First-principles data

Crystal; Symmetry; experiment; Functional; Cell volume per atom [A^3/atom]
SiC; I-43d; SiC (R3m): volume = 10.33 Å³/atom (diffraction); r2SCAN meta-GGA; 10
Ta5Sn2C4; P-3m1, No. 164; -; r2SCAN meta-GGA; 15
ordered In0.5Ga0.25Al0.25As; R3m, No. 160; -; r2SCAN+rVV10; 25
ordered CsFeSn0.125Ge1.875O6; P1, No. 1; -; r2SCAN+U; 18
Sr3CuZn2Si3; Cmcm, No. 63; -; r2SCAN meta-GGA; 23
CaMn3O4; Pm-3m, No. 221; -; r2SCAN+U; 12
Sr3Sc2O5F2; I4/mmm, No. 139; -; HSE06 hybrid DFT; 15
CuReO4; Cmcm, No. 63; -; r2SCAN+U+rVV10; 13
PbI2; P63/mmc, No. 194; PbI2 (R-3m): volume = 41.84 Å³/atom (diffraction); HSE06+D3; 40
CsSc2Zr14Ga4Si10Sb2; Cmmm, No. 65; -; r2SCAN meta-GGA; 20
Sr23AgZr4O32; Cmmm, No. 65; -; PBE0; 17
Li3Mo4O8; P2; -; r2SCAN+U; 11